Calculated properties

As measured, Pb2Pd (I4/mcm) has a volume of 22.95 Å³/atom (diffraction). Calculations on Pb2Pd (space group I4/mmm) with DFT (LDA) yield an atomic volume of 23 Å3/atom.
With PET-MAD-S 1.6 (machine-learned potential), we obtain for In2PSb (space group P4/mmm) an elastic modulus C44 of 26.61 GPa, an isotropic Poisson ratio (VRH) of 0.272, a polycrystalline P-wave velocity of 4.158 km s⁻¹, a S-wave velocity of the polycrystalline material of 2.326 km s⁻¹ and a θ_D^el of 265.0 K.
Calculations on KLaTi2O6 (space group Pmm2) (+2.4% uniaxial strain along [001], other dimensions held) with DFT-PBE yield a theoretical E_g^dir of 2.549 eV.
With MACE-MPA-0 (machine-learned potential), we obtain for W3SO12 (space group Pmmm) an atomic volume of 13 Å3/atom.
With LDA (VWN), we obtain for ZnSnO2 (space group P4mm) (remark: doubtful) a directional harmonic mean hole mass ⟨1/m_h*⟩⁻¹ of 0.959 m0.
Calculations on rock-salt ScAs (space group Fm-3m) (+1% biaxial strain in the (001) plane) with PET-OMat-S (machine-learned potential) (remark: without LO-TO splitting) yield an ω_max(Γ) of 224 cm-1.
Experimentally, unstrained GaN (P63mc) has an electron mass of 0.22 m_e (300 K, experimental literature value). Calculations on hexagonal gallium nitride ((0001) biaxial strain, ε = +2%) with DFT-r2SCAN yield a CBM effective mass of 0.17 m0.
With DFT-PBE, we obtain for PbGaSnH (space group P3m1) a density of 7.535 g/cm3, a unit-cell edge length a of 4.510 angstrom, a c of 4.962 angstrom and an average distance from the Pb site to its 3 nearest neighbors of 2.610 angstrom.
Calculations on Fe3Co2Mn (space group P4/mmm) with PET-OMat-S (machine-learned potential) yield a bulk modulus B_0 of 193 GPa.
With DFT-HSE06, we obtain for delafossite copper indium oxide (uniaxial strain ε = -1% along [0001]) a theoretical E_g^dir of 2.468 eV.
Calculations on Ni3Fe (space group Pmmn) with DFT-PBE (remark: doubtful: it includes the strain energy of another functional's geometry) yield an E − E(R-3m) of -60.90 meV/atom.
Calculations on HfZrVN3 (space group Imm2) (+2% biaxial strain in the (001) plane) with SevenNet-l3i5 (machine-learned potential) yield an E_strained − E_unstrained of 10.77 meV/atom and an average in-plane normal stress (+ tensile, − compressive) of 7.670 GPa.
Calculations on Ni4GeSn (space group P-6m2) (at 5 GPa) with PET-OMAD-S (machine-learned potential) yield an atomic volume of 12 Å3/atom.
As measured, CaCd2P2 (P-3m1) has a band gap of 1.58 eV (powder, photoluminescence). Calculations on CaCd2P2 (space group P-3m1) with DFT-r2SCAN yield a theoretical E_g^dir of 1.333 eV.
With DFT-PBEsol, we obtain for V6AlSiC4 (space group P-6m2) a DOS near E_F (about ±0.4 eV) of 0.577 states/eV per atom.
With DFT-PBE, we obtain for TiV2NbO8 (space group Cmm2) an atomic volume of 11 Å3/atom.